Crystal & Symmetry & Case & experiment & Functional & Calculated lowest direct bandgap [eV] \\
\hline
wurtzite ZnO & - & - & band gap 3.37 eV (wurtzite, bulk) & GW (G0W0@PBE) & 2.022 \\
zinc-blende SiC & - & - & smallest direct gap 6.0 eV (3C, 298 K) & PBE0@PBE & 6.415 \\
wurtzite MgSe & - & - & MgSe (zinc blende, F-43m): band gap 4.05 eV (300 K) & GW (G0W0@LDA) & 3.809 \\
AlBN2 & P3m1 & - & - & HSE & 6.482 \\
TiSi2C3 & P3m1 & -1.5% biaxial strain in the (0001) plane & - & LDA & 1.110 \\
YLuO3 & P3m1 & - & - & HSE06@PBE & 6.119 \\
B2NP & P-4m2 & -1.5% biaxial strain in the (001) plane & - & GW (G0W0@PBE) & 2.144 \\
wurtzite BeO & P63mc & -1% biaxial strain in the (0001) plane & unstrained BeO (P63mc): band gap 10.6 eV & r²SCAN & 8.704 \\
zinc-blende LiI & - & - & LiI (rock salt, Fm-3m): band gap 6.1 eV (mostly low-temperature values) & GW (G0W0@PBE) & 6.384 \\
O3-CoNaO2 & - & - & - & GGA-PBEsol & 0.920 \\
AlBP2 & P3m1 & +3% uniaxial strain along [1-100], other dimensions held & - & HSE & 1.775 \\
cubic CdS & F-43m & +1.5% biaxial strain in the (001) plane & unstrained CdS (sphalerite, F-43m): band gap 2.42 eV (298 K) & GLLB-SC & 2.245 \\
MgZnO2 & P-6m2 & -1% uniaxial strain along [1-100] & MgZnO2 (alloy, P63mc): band gap 4.5 eV (film) & GGA-PBEsol & 1.931 \\
AlBNAs & R3m & -3% uniaxial strain along [0001], other dimensions held & - & SCAN & 1.340 \\
cooperite (PtS) & - & - & optical gap 0.8 eV (tetragonal, B17, polycrystal) & LDA & 0.330 \\
LiBGeO4 & I-4 & -0.8% biaxial strain in the (001) plane & - & HSE06@PBE & 6.972 \\
cubic BP & - & +0.75% uniaxial strain along [111] & BP (F-43m): smallest direct gap 4.25 eV (film, photo- and electroreflectance) & GW (G0W0@PBE) & 4.203 \\
wurtzite GaN & P63mc & - & band gap 3.5 eV (wurtzite, 300 K) & mBJ & 3.115 \\
AlGa2InP4 & P-4m2 & - & - & GW (G0W0@PBE) & 1.993 \\
2H-SnS2 & - & - & smallest direct gap 2.88 eV (CdI2 type (C6), direct transition, optical absorption) & B3LYP & 2.933 \\
HgRb2O2 & I4/mmm & on the lattice of Cs2HgO2 & - & PBE0@PBE & 4.230 \\
ordered In0.5Al0.5N & P3m1 & - & In0.5Al0.5N (alloy, wurtzite, P63mc): optical gap 2.56 eV (film, sputtered on sapphire, degenerate n-type 10^20-10^21 cm-3, Burstein-Moss shifted) & GW (G0W0@PBE) & 1.661 \\
sphalerite-type CdSe & - & - & band gap 1.7 eV (zincblende, 300 K) & HSEsol & 1.355 \\
cubic AlAs & - & - & smallest direct gap 3.02 eV (at room temperature) & HSE06@PBE & 2.780 \\